Computed values

compound, symmetry, case, functional, remark, theoretical energy gap [eV], observed
Sc3C2Cl, "P-3m1, No. 164", -, HSE06, -, 1.28, -
Ru3Ir2Co, "C2/m, No. 12", -0.5% biaxial strain parallel to (100), LDA, -, 0.00, -
ferroelectric NaNO2, -, -, PBE0, -, 5.14, "optical gap 3.14 eV (293.15 K, optical absorption edge)"
rock-salt BaSe, -, -, PBE, -, 2.01, band gap 3.7 eV
ZrO2, "P4_2/nmc, No. 137", -, GW (G0W0 from LDA), -, 5.75, band gap 5.8 eV (tetragonal)
ScNbO4, "P-4m2, No. 115", 8 GPa, HSE06, -, 3.23, "ScNbO4 (P2/c): optical gap 4.8 eV (from a fit with excitons, not a Tauc plot, at room temperature, by diffuse reflectance, on a powder)"
YGa2N3, "P3m1, No. 156", in the unit cell of InGa2N3, PBE, -, 1.63, -
Mg3S2Te, "P3m1, No. 156", -, HSE06, -, 2.11, -
Ge7Si, P3m1, -, PBE0, -, 1.22, -
K2CaH2I2, "P4/mmm, No. 123", -, HSE06@PBE, -, 4.71, -
In2AlAs3, "P3m1, No. 156", -, PBE, -, 0.23, -
Sr2GaTaO6, P4/mbm, -, HSE06, -, 3.08, -
SnGeS2Se2, -, two-dimensional structure, PBEsol, -, 0.38, -
LaZnSbS, "P4/nmm, No. 129", -3% biaxial strain parallel to (100), r²SCAN, -, 0.00, -
TiMo2SnSe8, "C2/m, No. 12", -, r2SCAN+SOC, -, 0.00, -
Cs2GeF6, Fm-3m, on the lattice of Cs2SiF6, HSE06@PBE, -, 8.82, -
beta-Si3N4, "P6_3/m, No. 176", +2.25% biaxial strain parallel to (11-20), GFN1-xTB (tight binding), -, 4.90, unstrained Si3N4 (amorphous): band gap 5.0 eV (approximate value)
RbLuSe2, "R-3m, No. 166", [11-20]–[1-100] shear strain: +2.25%, HSE06@PBE, -, 2.85, -
Hf2Si2PI, "P4mm, No. 99", -, WC, -, 0.00, -
cubic BaSnO3, "Pm-3m, No. 221", "ε_[001] = +1%, uniaxial", HSE06@PBE, -, 2.43, "unstrained BaSnO3 (perovskite, Pm-3m): band gap 3.1 eV"
GaAlSb2, P3m1, -, PBEsol0, -, 1.26, -
ZnSe, -, -1% biaxial strain parallel to (111), GW (G0W0 from LDA), -, 1.86, "unstrained ZnSe (zincblende, F-43m): band gap 2.7 eV (298 K)"
Ba2FeTaO6, "P4/mmm, No. 123", "ε_[110] = -4.5%, uniaxial", PBEsol, not the ground state, 0.00, -
InAl5P2As4, Pmm2, -, GW (G0W0 from PBE), -, 1.84, -